Simulation summary

Q: What does HSE give for Sr2CuGaO3S (P4/nmm)?
A: The theoretical smallest direct gap is 2.06 eV.
Experiment gives it a band gap of 2.43 eV (powder, diffuse reflectance).

Task: estimate the r²SCAN result for the (116) face of Au7CdAl2 (I4/mmm).
Answer: work function φ 4.74 eV